Benchmark for KCoB4O6F3 (P21/c)

### Volume
| source | value | notes |
|---|---|---|
| r2SCAN+U | 10.09 Å³/atom | calculated |
| expt. | 10.04 Å³/atom | 100 K, diffraction |